Task: estimate the PBE result for Os3ErB2 (P6/mmm) (compare: mixture) (remark: 4f levels left out).
Answer: volume in PBE 13.39 Å³ per atom and formation energy in PBE -0.332 eV per atom

When Li3N (P6/mmm) is measured, the volume is 11.36 Å³/atom (diffraction) and the formation enthalpy is -164.6 kJ/mol (298 K).
Task: estimate the PBE result for β-Li3N (P63/mmc) (compare: structure).
Answer: volume in PBE 8.64 Å³ per atom and formation energy in PBE -0.360 eV per atom